DFT results

r2SCAN run on In2CoMg (Cmcm) finished: Drude plasma energy ħΩ_p = 4.34 eV, v_F,rms = 6.92 ×10⁵ m/s, ρ_0λ product = 21.0 ×10⁻¹⁶ Ω m², lowest plasma frequency ω_p = 4.13 eV, largest principal plasma frequency = 4.53 eV, ρλ product along the best axis = 19.1 ×10⁻¹⁶ Ω m²
r2SCAN run on Ir4RhNb5 (P4/mmm) finished: E_f = -0.6 eV atom⁻¹
r2SCAN run on Pb5V3O12Cl (P63/m) finished: conduction-band effective mass = 3.90 mₑ
r2SCAN+rVV10 run on RuAu2Cl6 (C2/c) finished: mean Au Bader volume = 25.2 Å³, mean Ru Bader volume = 12.6 Å³, mean Cl Bader volume = 25.6 Å³
r2SCAN run on Sc2Y2Si2N (I4/mmm) finished: Bader partial charge averaged over Y sites = 1.66 e, Bader partial charge averaged over Sc sites = 1.59 e, Bader partial charge averaged over Si sites = -2.28 e, Bader partial charge averaged over N sites = -1.94 e
r2SCAN+U run on VTiO4 (C2/m) finished: Curie–Weiss temperature = 9.1 K
r2SCAN run on SnNiAs (P21/c) finished: As 4s orbital occupancy per atom = 1.7, mean energy of the filled arsenic 4s states measured from the Fermi level = -11.19 eV, As 4p orbital occupancy per atom = 3.6, mean energy of the filled arsenic 4p states measured from the Fermi level = -3.59 eV
r2SCAN run on PdRhLaSbAs (P4/nmm) finished: La 5d orbital occupancy per atom = 2.1, mean energy of the filled lanthanum 5d states measured from the Fermi level = -2.58 eV, La 4f orbital occupancy per atom = 0.2, mean energy of the filled lanthanum 4f states measured from the Fermi level = -1.80 eV, Rh 4d orbital occupancy per atom = 8.5, mean energy of the filled rhodium 4d states measured from the Fermi level = -2.91 eV
r2SCAN+SOC run on C2H8NO3P (P212121) finished: valence-band spin splitting = 3 meV, spin splitting of the conduction band = 0.00 meV
r2SCAN+U+rVV10 shifted to the HSE06 gap run on Mn2K3Br5Cl2 (I4/mmm) finished: absorption threshold for vertical transitions at α = 1 μm⁻¹ = 4.92 eV, theoretical absorption edge offset above E_g = 0.26 eV, absorption threshold for vertical transitions at α = 10 μm⁻¹ = 5.14 eV, linear absorption coefficient (direct transitions, 589 nm) = 0.00 per μm, ideal solar cell efficiency for a 0.5 μm thick absorber with direct absorption only = 0.0 %
r2SCAN+U run on Ni5VP6O24 (R3) finished: principal EFG component V_zz at the V site = 0.34 ×10²¹ V/m², vanadium electric field gradient (EFG) asymmetry parameter = 0.00, absolute value of the nuclear quadrupole coupling constant of vanadium = 0.428 MHz, highest nuclear quadrupole resonance frequency of vanadium = 0.092 MHz
r2SCAN run on Sc8Zr2In (C2/m) finished: Zr magnetic moment = -0.07 μ_B
r2SCAN+rVV10 run on Sr8As5S (I-4) finished: (ρλ)_max (worst transport axis) = 52.6 ×10⁻¹⁶ Ω m²
r2SCAN run on Al6Au2Pd (Immm) finished: Bader partial charge averaged over Pd sites = -3.65 e, Bader partial charge averaged over Au sites = -3.55 e, Bader partial charge averaged over Al sites = 1.79 e
r2SCAN run on Li4Ge9O20 (C2) finished: V/N = 11 Å3/atom
r2SCAN run on Pt3PdY4 (Pm) finished: color coordinate L* = 72, a* (CIELAB colour) = 1, b* coordinate in CIELAB colour space = -3, C*_ab = 3
r2SCAN run on Fe4TaHf5 (P4/mmm) finished: Hf 5d orbital occupancy per atom = 3.1, mean energy of the filled hafnium 5d states measured from the Fermi level = -2.21 eV, Ta 5d orbital occupancy per atom = 4.0, mean energy of the filled tantalum 5d states measured from the Fermi level = -1.67 eV, Fe 3d orbital occupancy per atom = 6.9, mean energy of the filled iron 3d states measured from the Fermi level = -1.55 eV
r2SCAN+rVV10 run on C12H16Cl2N4O5 (P-1) finished: minimum H–Cl interatomic distance = 1.98 angstrom
r2SCAN run on Ga3MoTi5 (P63/mcm) finished: magnetization = 0.089 T, spin polarisation at the Fermi level = -32 %
r2SCAN+U run on Fe3O5B ludwigite (Pnma) finished: V/N = 10 Å3/atom; vs observed: Fe3O5B (Pbam): volume = 10.14 Å³/atom (diffraction)
r2SCAN+rVV10 run on Cs2AgScCl6 (Fm-3m) finished: theoretical E_g (direct) = 3.60 eV
r2SCAN run on CrCo3Se4 (P-43m) finished: E_f = -0.3 eV atom⁻¹
r2SCAN+rVV10 run on C20H25NO5 (P1) finished: electron mass 3° off the c-axis = 2.5 mₑ, effective electron mass along a direction 6° from [010] = 18 mₑ, conduction-band effective mass 4° off the bc-plane normal = 34 mₑ
r2SCAN+U shifted to the HSE06 gap run on CrGeRuO6 (P42nm) finished: n_⊥c (λ = 589 nm) = 2.81, index of refraction for c-polarized light (589 nm) = 3.33
HSE06 run on Cu2BiS3 (Fdd2) finished: theoretical bandgap energy = 0.0 eV
r2SCAN run on Ru19Y5P12 (P-62m) finished: bulk modulus K = 223 GPa
r2SCAN run on Cm2B4O9 (P-1) finished: average Bader volume of Cm = 16.3 Å³, mean B Bader volume = 1.2 Å³, mean O Bader volume = 12.2 Å³
r2SCAN run on Ga2ZnRu4Sc (P4/mmm) finished: Sc 3d orbital occupancy per atom = 1.8, mean energy of the filled scandium 3d states measured from the Fermi level = -2.13 eV, Ru 4d orbital occupancy per atom = 7.5, mean energy of the filled ruthenium 4d states measured from the Fermi level = -1.96 eV, Zn 3d orbital occupancy per atom = 9.9, mean energy of the filled zinc 3d states measured from the Fermi level = -7.05 eV
r2SCAN run on GaBi3O6 (P21/c) finished: electron effective mass m_n* (density of states) = 2.9 mₑ, effective density of states for electrons at T = 300 K = 1.2e+20 per cm³, energy of the next conduction band above the lowest one = 0.00 eV, m_h* = 3.0 mₑ, DOS effective mass m*_DOS (holes) = 9.7 mₑ, effective density of states in the valence band at 300 K = 7.6e+20 per cm³
r2SCAN run on Al5Co6Ti (Cmmm) finished: mean Ti Bader volume = 8.8 Å³, mean Co Bader volume = 17.4 Å³, mean Al Bader volume = 5.4 Å³
r2SCAN run on GaZn4 (C2/m) finished: V/N = 15 Å3/atom
r2SCAN+rVV10 run on C11H11Cl4N3OPd (P-1) finished: electron effective mass m_n* (density of states) = 5.9 mₑ, effective density of states for electrons at T = 300 K = 3.6e+20 per cm³, energy of the next conduction band above the lowest one = 0.17 eV, m_h* = 21 mₑ, DOS effective mass m*_DOS (holes) = 16 mₑ, effective density of states in the valence band at 300 K = 1.6e+21 per cm³